DFT results

crystal	space group	system	method	remark	ΔE_f [eV/atom]	measured
PbSiC2	R3m	-	PBEsol	-	0.81	-
GaIn2ScO6	P-6m2	-	SevenNet-l3i5 (machine-learned potential)	-	-2.10	-
CsCl-type CsH	Pm-3m	-	r2SCAN	doubtful: it includes the strain energy of another functional's geometry	-0.25	CsH (NaCl type, Fm-3m): formation enthalpy -49.9 kJ/mol, or -0.259 eV/atom (298 K)
AuCuSn2	Pnnm	-	PET-OMat-S (machine-learned potential)	-	-0.12	-
ZrHfS4	C2/m	free-standing 2D crystal, 1 monolayer	optB88-vdW	doubtful: it includes the strain energy of another functional's geometry	-1.70	-
In2Sc3N5	Immm	-	PBE	-	-1.00	-
SiGe	C2/m	-	AM05	doubtful: it includes the strain energy of another functional's geometry	0.02	-
D019 Co3Mo	-	-	MACE-MPA-0 (machine-learned potential)	-	-0.04	formation enthalpy -21.2 kJ/mol (298 K, solid-electrolyte emf data)
NiIrGeSi	Pmm2	-	MACE-MPA-0 (machine-learned potential)	-	-0.32	-
Ta2O5	Cmmm	-	PBE	doubtful: it includes the strain energy of another functional's geometry	-2.94	Ta2O5 (β, orthorhombic): formation enthalpy -2047.3 kJ/mol, or -3.0313 eV/atom
InS	P63/mmc	sheet, 1 layer	LDA	doubtful: it includes the strain energy of another functional's geometry	-0.57	-
SnPb2Se3	Immm	-	r2SCAN	-	-0.59	-